Calculated properties

formula, space group, case, experimental value, functional, remark, result
Zn4SSe3, Pmm2, -, -, TASK, -, harmonic average of the effective mass of holes over crystal directions 0.405 m_e
Pd5Al, Cmmm, -, -, r²SCAN, -, formation enthalpy -0.45 eV atom⁻¹
SnZrSe2Te2, Cm, -1.2% biaxial strain in the (100) plane, -, r2SCAN+D3(BJ), -, N(E) within ~0.2 eV of EF 0.237 states/eV per atom; strain-induced change in total energy 2.727 meV atom⁻¹; avg. in-plane stress (+ = tension) -1.250 GPa
MgSnSb2, I-42d, -, -, HSE06, doubtful: it includes the strain energy of another functional's geometry, formation enthalpy -0.21 eV atom⁻¹
C10H8N6, P21, -, -, HSE06+D3, doubtful, harmonic average of the effective mass of holes over crystal directions 8.829 m_e
HfWO4, P4/nmm, "(001) biaxial strain, ε∥ = +2%, ε⊥ = 0", -, r²SCAN, -, N(E) within ~0.4 eV of EF 0.665 states/eV per atom; strain-induced change in total energy 18.15 meV atom⁻¹; avg. in-plane stress (+ = tension) 14.24 GPa
Zn3Hg2S4Te, Imm2, -, -, WC, doubtful: it includes the strain energy of another functional's geometry, formation enthalpy -0.57 eV atom⁻¹
Au4Ga3P3, P3m1, -, -, WC, -, N(E) within ~0.2 eV of EF 0.334 states/eV per atom
Mo2CrMn3, R-3m, -, -, PBEsol+DMFT, -, largest paramagnetic-state d-shell local moment at long times 0.460 μB; largest instantaneous d-shell magnetic moment 2.032 μB; quasiparticle mass enhancement factor m*/mb 1.396
C8H28F6N2O4V2, P-1, -, -, optB88-vdW, -, magnetization M 0.04 μB per atom
ZrRuSi, P-62m, -, -, HSE06, -, formation enthalpy -1.10 eV atom⁻¹
Cd4Ga6O12S, I-43m, -, -, PBEsol, -, calculated band gap 1.95 eV
LiSc4Co2, R-3m, -, -, PBEsol+DMFT, -, largest paramagnetic-state d-shell local moment at long times 0.024 μB; largest instantaneous d-shell magnetic moment 1.381 μB; quasiparticle mass enhancement factor m*/mb 1.043
Hf2TiW3C2, P3m1, +2.25% equibiaxial strain in (0001), -, PET-OMat-S (machine-learned potential), -, strain-induced change in total energy 16.05 meV atom⁻¹; avg. in-plane stress (+ = tension) 7.313 GPa
Co2Rh5Pt, I4/mmm, -, -, PBEsol, -, calculated band gap 0.00 eV
InGa5BN7, R3m, -, -, PBEsol, -, harmonic average of the effective mass of holes over crystal directions 0.537 m_e
sodium hexafluoroantimonate(V), Fm-3m, -, volume = 17.13 Å³/atom (diffraction), LDA, -, V/N 17.3 Å^3/atom
Pd6NiSn, P4/mmm, -, -, optPBE-vdW, -, V/N 15.6 Å^3/atom
VCo4Al3, P4/mmm, -, -, r²SCAN, -, calculated band gap 0.00 eV
NbTiN, P4/nmm, -, -, MACE-MPA-0 (machine-learned potential), -, formation enthalpy -0.85 eV atom⁻¹
gallium antimonate, Pnc2, -, -, mBEEF, -, V/N 10.6 Å^3/atom
NbMo, Pm-3m, "-3% uniaxial strain along [110], other dimensions held", -, PBEsol, "doubtful: differences from other cells or methods may come from unequal k-meshes, smearings or other settings; without LO-TO splitting", highest Γ-point phonon frequency 273 cm⁻¹
Ni3ZnO7, R-3, "(0001) biaxial strain, ε∥ = +2%, ε⊥ = 0", -, r²SCAN, doubtful, harmonic average of the effective mass of holes over crystal directions 5.342 m_e
V2MnSn5Si, C2, +1.2% biaxial strain in the (001) plane, -, PBEsol, doubtful, magnetization M 0.14 μB per atom
Nb4W5Co, P4/mmm, -, -, PET-OMat-S (machine-learned potential), without LO-TO splitting, highest Γ-point phonon frequency 249 cm⁻¹
NiCuIr, Imma, at 4.5 gigapascals, -, HSE03, -, N(E) within ~0.2 eV of EF 0.408 states/eV per atom; spin polarization near EF -42.11 %; largest atomic spin magnetic moment 0.958 μB
W3NbSe8, P-6m2, -, -, LDA, -, calculated band gap 0.00 eV
MnPd5Si, P4/mmm, -, -, PBEsol, -, V/N 14.6 Å^3/atom
SnSi3CGe3, P3m1, -, -, GFN1-xTB (tight binding), -, lowest optical-branch frequency at the BZ center (negative for an imaginary mode) 48.71 cm⁻¹
Ni2Au3CuSn6, P-31m, P-31m order with 67% unlike pairs, -, r²SCAN, -, V/N 19.9 Å^3/atom
Eu2H3Cl, P-3m1, -, -, r²SCAN, -, formation enthalpy -1.23 eV atom⁻¹
In3Ga4AlP8, Pm, -, -, TASK, -, onset of the high-absorption region (α ≥ 10/μm) 3.335 eV; reflectance at 589 nm 25.34 %; refractive index at a wavelength of 589 nm 3.027; extinction coefficient κ (λ = 589 nm) 0.015; refractive index at a wavelength of 193 nm 2.099; extinction coefficient κ (λ = 193 nm) 2.796